We ran DFT (r2SCAN) on hexagonal zirconium mononitride (P-62m, no. 189) (fixed ZrO cell) and found that its electronic density of states near the Fermi level (within about 0.2 eV) is 0.482 states/eV per atom, its directionally averaged bare plasma frequency is 3.114 eV, its basal-plane Drude plasma energy ħω_p is 2.310 eV, its c-axis unscreened plasma energy is 4.291 eV, its bulk resistivity × MFP, directional mean is 17.69 10⁻¹⁶ Ω m² and its resistivity–mean free path product in the basal plane is 28.24 10⁻¹⁶ Ω m². In the lab, ZrN (Fm-3m) shows a plasma energy of 8.08 eV (film, Drude-Lorentz fit to a published dielectric function) and a plasma energy of 7.66 eV (film, 295 K, Drude-Lorentz fit to published optical spectra).

We ran DFT (PBEsol) on TaHfCN (R3m) and found that its electronic density of states near the Fermi level (within about 0.2 eV) is 0.291 states/eV per atom, its average electron speed at the Fermi level is 7.853 10⁵ m/s, its directionally averaged bare plasma frequency is 7.002 eV, its basal-plane Drude plasma energy ħω_p is 7.592 eV, its c-axis unscreened plasma energy is 5.637 eV and its bulk resistivity × MFP, directional mean is 8.844 10⁻¹⁶ Ω m².

We ran LDA (VWN) on tetragonal Al4W (I4/m, no. 87) and found that its electronic density of states near the Fermi level (within about 0.2 eV) is 0.517 states/eV per atom.

When alpha-tungsten diphosphide ([100]–[010] shear strain: +5.4%) is calculated with DFT (r2SCAN), the electronic density of states near the Fermi level (within about 0.2 eV) is 0.265 states/eV per atom, the directionally averaged bare plasma frequency is 2.825 eV, the bulk resistivity × MFP, directional mean is 28.29 10⁻¹⁶ Ω m², the E(ε) − E(0) is 16.33 meV/atom and the shear stress is 6.609 GPa.

We ran DFT (r2SCAN) on rhombohedral SbAl3BAs5 (R3m, no. 160) and found that its electronic density of states near the Fermi level (within about 0.2 eV) is 0.310 states/eV per atom.

We ran DFT (r2SCAN) on purple plague (AuAl2) (Fm-3m, no. 225) ((001) in-plane biaxial strain of +2.4%, no out-of-plane cell relaxation) and found that its electronic density of states near the Fermi level (within about 0.2 eV) is 0.301 states/eV per atom, its average electron speed at the Fermi level is 11.10 10⁵ m/s, its E(ε) − E(0) is 15.62 meV/atom and its average in-plane stress (tensile positive) is 5.429 GPa.

When tetragonal AuNbTiHf (P4mm, no. 99) is calculated with r2SCAN+SOC, the electronic density of states near the Fermi level (within about 0.2 eV) is 0.984 states/eV per atom.

When hexagonal Al3Ru3W2 (P-6m2, no. 187) (fixed W2Ru3Ir3 cell) is calculated with SOGGA, the electronic density of states near the Fermi level (within about 0.2 eV) is 0.642 states/eV per atom.

When Ti4RuPd (P4/mmm) (-3% biaxial strain in the (001) plane, other dimensions held) is calculated with HISS (remark: doubtful: the average over energy may be far from the value at the Fermi level itself, and can even change the other way), the electronic density of states near the Fermi level (within about 0.2 eV) is 0.496 states/eV per atom.

When orthorhombic TiPSe (Immm, no. 71) is calculated with DFT (PBEsol), the electronic density of states near the Fermi level (within about 0.2 eV) is 0.145 states/eV per atom.

When tetragonal BiY2O2 (I4/mmm, no. 139) is calculated with PBEsol+SOC, the electronic density of states near the Fermi level (within about 0.2 eV) is 0.129 states/eV per atom.

When tetragonal ZrHf2C2N (I4mm, no. 107) is calculated with HISS+SOC, the electronic density of states near the Fermi level (within about 0.2 eV) is 0.152 states/eV per atom.

We ran DFT (r2SCAN) on monoclinic Ga4N2PSb (Cm, no. 8) and found that its electronic density of states near the Fermi level (within about 0.2 eV) is 0.239 states/eV per atom.

We ran DFT (PBEsol) on cubic CoMn (Pm-3m, no. 221) ((110)-plane biaxial strain: +2.4%) and found that its electronic density of states near the Fermi level (within about 0.2 eV) is 0.908 states/eV per atom, its average electron speed at the Fermi level is 3.095 10⁵ m/s, its near-EF spin polarization is 82.52 %, its largest single-site spin moment (m_max) is 2.764 μB, its E(ε) − E(0) is 16.15 meV/atom and its average in-plane stress (tensile positive) is 9.228 GPa.

We ran r2SCAN+D3(BJ) on tetragonal La2AsSe (P4/mmm, no. 123) and found that its electronic density of states near the Fermi level (within about 0.2 eV) is 0.379 states/eV per atom and its average electron speed at the Fermi level is 6.830 10⁵ m/s.

When MoZrTa2Si2 (Fmm2) is calculated with vdW-DF-cx, the electronic density of states near the Fermi level (within about 0.2 eV) is 0.636 states/eV per atom.

We ran DFT (PBEsol) on cubic InAgLi2 (F-43m, no. 216) and found that its electronic density of states near the Fermi level (within about 0.2 eV) is 0.319 states/eV per atom, its average electron speed at the Fermi level is 10.38 10⁵ m/s, its directionally averaged bare plasma frequency is 7.433 eV and its bulk resistivity × MFP, directional mean is 9.618 10⁻¹⁶ Ω m².

We ran hybrid DFT (HSE06) on hexagonal RhIr2Mg3Si3 (P-62m, no. 189) and found that its electronic density of states near the Fermi level (within about 0.2 eV) is 0.321 states/eV per atom.

When cubic Al4ScY (F-43m, no. 216) is calculated with PBEsol+SOC, the electronic density of states near the Fermi level (within about 0.2 eV) is 0.641 states/eV per atom.

We ran SCAN+rVV10 on monoclinic BaO4 (P2/m, no. 10) and found that its electronic density of states near the Fermi level (within about 0.2 eV) is 0.650 states/eV per atom.

When monoclinic PbSn4GeSi2 (Cm, no. 8) ((001) in-plane biaxial strain of +3%, no out-of-plane cell relaxation) is calculated with hybrid DFT (HSE06), the electronic density of states near the Fermi level (within about 0.2 eV) is 0.048 states/eV per atom, the E(ε) − E(0) is 18.77 meV/atom and the average in-plane stress (tensile positive) is 3.128 GPa.

When tetragonal TiSc4O4 (I4/m, no. 87) (fixed Sc4TiN4 cell) is calculated with OFR2, the electronic density of states near the Fermi level (within about 0.2 eV) is 0.655 states/eV per atom.

We ran DFT (LDA) on cubic TaHfF6 (Fm-3m, no. 225) (fixed HfVF6 cell) (remark: doubtful: a missing or small moment may come from starting with too little spin, or none) and found that its electronic density of states near the Fermi level (within about 0.2 eV) is 0.789 states/eV per atom.

We ran DFT (r2SCAN) on BaRu2Sn (R-3m) and found that its electronic density of states near the Fermi level (within about 0.2 eV) is 0.518 states/eV per atom, its average electron speed at the Fermi level is 4.468 10⁵ m/s, its near-EF spin polarization is 59.36 % and its largest single-site spin moment (m_max) is 0.848 μB.